DFT results

Ru2Ir3Zn [P4/mmm]
functional: PBEsol
elastic tensor component C33: 426.8 GPa
elastic tensor component C44: 157.8 GPa
polycrystalline Poisson's ratio ν (Hill average): 0.263
longitudinal wave velocity of the polycrystalline aggregate: 5.549 km s⁻¹
aggregate shear-wave velocity VS: 3.148 km s⁻¹
θD from the mean sound velocity: 435.5 K

AcCN2F [P21/m]
functional: mBEEF
directional harmonic mean hole mass ⟨1/mh*⟩⁻¹: 1.063 m₀

Mg2InBi [Pmmn]
functional: PET-OMAD-S (machine-learned potential)
volume per atom: 24.6 Å^3/atom

TaW3Mo8 [Immm], (001) surface, 4.7 Å film
functional: r²SCAN
work function: 3.89 eV

Ti5Pd3 [P4/mmm], neutral vacant Pd site (site 2 of 2), simulation box of 32 atoms
functional: r²SCAN
density of states within about 0.4 eV of the Fermi energy: 0.904 states/eV per atom

Sc3Ge4 [Cmcm], neutral Ge interstitial, 42-site supercell, μ_Ge at the Ge-rich limit
functional: r²SCAN
energy of formation: 1.79 eV

MoCo5(10-10) slab [P-62m], 7.5 Å thick
functional: r²SCAN
density of states within about 0.2 eV of the Fermi energy: 1.038 states/eV per atom
electron spin polarization in an energy window around EF: -25.40 %
maximum local spin moment: 1.906 Bohr magnetons

RuPt [P4/nmm]
functional: PBEsol+DMFT
highest long-lived on-site d-electron moment in the paramagnetic (PM) phase: 0.131 Bohr magnetons
largest equal-time local magnetic moment of any d shell: 1.593 Bohr magnetons
quasiparticle mass renormalisation: 1.134

CsVSe2 [C2/c]
functional: LDA
density of states within about 0.2 eV of the Fermi energy: 0.664 states/eV per atom
electron spin polarization in an energy window around EF: -47.84 %
maximum local spin moment: 0.764 Bohr magnetons

Ge3SiC4(010) slab [Cm], 9.8 Å thick
functional: mBEEF
remark: doubtful: it includes the strain energy of another functional's geometry
surface energy σ: 1.01 J m-2

MgCd3Hg2Te6 [P3m1], Ag dopant on a Cd site (site 1 of 3), sublattice concentration 1/9
functional: HSE06
calculated E_LUMO − E_HOMO: 0.000 eV

AlVO4 [F-43m]
functional: PBEsol
elastic tensor component C44: 31.69 GPa
polycrystalline Poisson's ratio ν (Hill average): 0.393

CaMg2Ir [Cmcm], (110) surface, 11.7 Å film
functional: HSE06
remark: doubtful: it includes the strain energy of another functional's geometry
surface energy σ: 1.03 J m-2

PtB [I4/mmm], (100) surface, 7.6 Å film
functional: r²SCAN
mean NN distance: 1.901 Å
slab thickness between the outermost nuclei: 5.637 Å
shortest interatomic distance d_min: 1.674 Å

VWGeSi3 [Amm2]
functional: LDA
density of states within about 0.4 eV of the Fermi energy: 0.335 states/eV per atom

Sc4Co6InGa [P-3m1]
functional: PBEsol+SOC
remark: doubtful
density of states within about 0.4 eV of the Fermi energy: 1.168 states/eV per atom
maximum local spin moment: 0.312 Bohr magnetons

Zn2Hg2SSe3 [Cm]
functional: PBEsol
volume per atom: 24.6 Å^3/atom

Zr3Pd4P4 [Immm]
functional: PBEsol
density of states within about 0.4 eV of the Fermi energy: 0.396 states/eV per atom

MgSnFeF6 [C2], (100) surface, 5.3 Å film
functional: PET-OMat-S (machine-learned potential)
surface energy σ: 0.37 J m-2

Zn3Ta2O8 [C2/c], P dopant on an O site (site 4 of 4), sublattice concentration 1/16
functional: HISS
calculated largest spacing between adjacent energy levels near the Fermi level: 2.763 eV
calculated E_LUMO − E_HOMO: 2.763 eV
net spin magnetic moment per cell: 1 Bohr magnetons
maximum local spin moment: 0.456 Bohr magnetons
expt.: undoped Zn3Ta2O8 (C2/c): band gap 4.5 eV (powder, UV-Vis diffuse reflectance)

Y4Ag3Zn [P4/mmm]
functional: r²SCAN
volume per atom: 23.5 Å^3/atom

1T-SnSe2 [P-3m1], Bi dopant on a Se site, sublattice concentration 1/18
functional: HSE06+D3(BJ)
remark: doubtful: it includes the strain energy of another functional's geometry
substitutional energy: 2.01 eV

Si4CSn2Ge [Cm]
functional: r²SCAN
remark: doubtful: the cell and its end members may not have kept one structure
E_mix (ref. Si4CGe3 and Si4CSn3, both Cm): 135.6 meV/atom

Ti3Mo5 [Im-3m]
functional: HSE06
remark: doubtful: it includes the strain energy of another functional's geometry
ΔHf: 0.00 eV/atom